Compound, Space group, Case, measured, Functional, Remark, Result
monoclinic NiPt3Si4, Pm, -, -, PBE, -, a 5.500 angstrom; b lattice parameter 3.569 angstrom; unit cell dimension c 5.948 angstrom; density ρ 10.76 g cm⁻³; mean nearest-neighbor separation 2.390 angstrom; angle β between the conventional lattice vectors a and c 90.21 °
monoclinic LaO14Ta2Y5, C2/m, -, -, PBE, doubtful: it includes the strain energy of another functional's geometry, formation energy from the elements -3.40 eV per atom
orthorhombic InSb, Cmcm, -, InSb (F-43m): band gap = 0.17 eV (298 K), r2SCAN, -, calculated band gap 0.00 eV
ZnRuP2, R3m, +0.8% biaxial strain in the (0001) plane, -, PET-OMat-S (machine-learned potential), -, energy difference ΔE with respect to the unstrained lattice 0.858 meV/atom; mean in-plane normal stress in the tension-positive convention 0.846 GPa
trigonal S2Se2VW, P3m1, -, -, PBE+D3(BJ), -, formation energy from the elements -0.80 eV per atom
tetragonal CSiSn2, P-4m2, -, -, LDA, -, mean atomic volume 20.5 Å³/atom
hexagonal CaNaP, P-62m, -, -, PBEsol, -, orientationally averaged effective hole mass (harmonic average) 0.438 m₀; Voigt–Reuss–Hill shear modulus 33.24 GPa; E_VRH 80.17 GPa; stiffness matrix element C11 85.25 GPa; stiffness matrix element C12 24.38 GPa
SmO, Fm-3m, at 3 GPa, -, PBE, -, "near-Fermi-level density of states (DOS, window half-width ≈ 0.2 eV) 3.307 states/eV per atom; ⟨v_F⟩ 0.581 10⁵ m/s; spin polarization P close to the Fermi level 95.46 %; maximum local spin moment 5.488 μB"
hexagonal GaInS2, P-6m2, at 1.5 gigapascals, -, LDA, -, mean atomic volume 21.9 Å³/atom
orthorhombic AlGa2P3, Cmc21, ε_biax = +2.4% in the (100) plane, -, PBEsol, -, orientationally averaged effective hole mass (harmonic average) 0.289 m₀; energy difference ΔE with respect to the unstrained lattice 12.57 meV/atom; mean in-plane normal stress in the tension-positive convention 4.159 GPa
trigonal HgSSeZn, P3m1, -, -, MACE-MPA-0 (machine-learned potential), -, mean atomic volume 25.3 Å³/atom
hexagonal Ir6ReV, P-6m2, ε_biax = +1.5% in the (10-10) plane, -, PET-OMat-S (machine-learned potential), -, energy difference ΔE with respect to the unstrained lattice 13.92 meV/atom; mean in-plane normal stress in the tension-positive convention 9.912 GPa
YSi, Fm-3m, -, YSi (Cmcm): formation enthalpy = -135 kJ/mol (298 K), SevenNet-0 (machine-learned potential), -, formation energy from the elements -0.43 eV per atom
hexagonal SSeTi, P-6m2, -, -, GFN1-xTB (tight binding), doubtful: it relaxed to a cell whose proportions differ from the given one's by over 8%, calculated band gap 0.00 eV
tetragonal HfO4V, I-4m2, opposite spins on successive (001) layers, -, PBEsol, -, density ρ 6.648 g cm⁻³; mean nearest-neighbor separation 1.947 angstrom
cubic In3Mg, Pm-3m, -, -, LDA, -, formation energy from the elements -0.08 eV per atom
cubic AuBiCu2, F-43m, -, -, r2SCAN, -, formation energy from the elements 0.34 eV per atom
cubic CdF3Rb, Pm-3m, ε_biax = -1.5% in the (110) plane, -, CHGNet 0.3.0+D3(BJ) (machine-learned potential), -, energy difference ΔE with respect to the unstrained lattice 1.751 meV/atom; mean in-plane normal stress in the tension-positive convention -1.085 GPa
monoclinic Hf3N4Ti, P21/m, ε_biax = +1.2% in the (100) plane, -, PBE, -, "near-Fermi-level density of states (DOS, window half-width ≈ 0.4 eV) 0.326 states/eV per atom"
orthorhombic CoHfRuSi2, Cmme, -, -, PBEsol, -, mean atomic volume 14.1 Å³/atom
trigonal Se, P3221, -1.2% biaxial strain in the (10-10) plane, unstrained Se (P3221): smallest direct gap = 1.95 eV (at an unstated temperature), HSE06@PBE, -, calculated lowest direct bandgap 1.182 eV
tetragonal HfO2, P42/nmc, -, "HfO2 (monoclinic, P21/c): formation enthalpy = -1113 kJ/mol (298 K)", PW91, doubtful: it includes the strain energy of another functional's geometry, formation energy from the elements -3.49 eV per atom
tetragonal SSeSn2, P4/mmm, -, -, PET-OMAD-S (machine-learned potential), -, bulk modulus B_0 48 GPa
Ga3AlN4, P3m1, -, -, LDA, -, orientationally averaged effective hole mass (harmonic average) 0.567 m₀